First-principles data

formula  symmetry  system  method  result  experiment
Ba₈Zr₃TiSe₂S₁₄  Cmmm, orthorhombic  -  vdW-DF3-opt2  V/N 27.1 Å³ per atom  -
Ni₆WO₉  R-3, rhombohedral  -  r²SCAN+U  largest local moment 1.66 μB; net magnetization 0.00 T; energy of the lowest non-ferromagnetic order relative to the ferromagnetic state -56 meV per magnetic atom  -
RaTaO₃  Pm-3m, cubic  -  DFT-r2SCAN  E_f -3.03 eV/atom  -
MoO₂Cl₂ (molybdenum(VI) dichloride dioxide)  Fmm2, orthorhombic  -  r²SCAN+rVV10  net spin moment 0.00 Bohr magnetons per atom  -
Cu3POSe3  Cm  (11-1) surface  DFT-r2SCAN  γ_surf 0.31 J m-2  -
RbHf₄N₅  P6₃/mmc, hexagonal  -  DFT-r2SCAN  V/N 13.3 Å³ per atom  -
chalcopyrite silver indium telluride  -  -  r²SCAN+rVV10  E_f -0.33 eV/atom  formation enthalpy -115 kJ/mol (at 298 K, by electromotive force measurements)
Mg₄In₂N  I4₁/amd, tetragonal  -  revTPSS  E_f -0.36 eV/atom  -
BaSrCaH₄Cl₂  P4/nmm, tetragonal  -  an optimally tuned hybrid (PBE-based, with a spin-orbit correction)  calculated lowest direct band gap minus fundamental band gap from the optimally tuned hybrid 0.10 eV  -
CsNdZnTe3  Cmcm  -  DFT-r2SCAN  G 10 GPa; tensile modulus 25 GPa  -
NaGaSi2N4  I-4  B on Si's site  the study of a defect (r²SCAN, against HSE06's band edges)  formation energy of the dopant with the Fermi level at midgap 2.02 eV  -
BaBi₄Ti₄O₁₅ (barium bismuth titanate)  Cc, monoclinic  -  DFT-HSE06  calculated E_g^dir 3.07 eV  BaBi4Ti4O15 (orthorhombic Aurivillius, Cmc21): optical gap 3.2 eV (direct, UV-vis absorption)
Pb4Zr3TiO12  Pm  -  DFT-r2SCAN  bulk modulus K 126 GPa  -
La₅Pt₂Bi₅  P-3m1, trigonal  -  r²SCAN+D4  net spin moment 0.00 Bohr magnetons per atom  -
TiNb₃S₆  P6₃/mcm, hexagonal  -  r²SCAN+rVV10  E_f -1.48 eV/atom  -
Ba3InAs3  Pnma  (100) surface  the study of adsorption in HSE06 (starting from r²SCAN's structures)  adsorption energy E_ads of CO calculated with the HSE06 hybrid functional -0.33 eV  -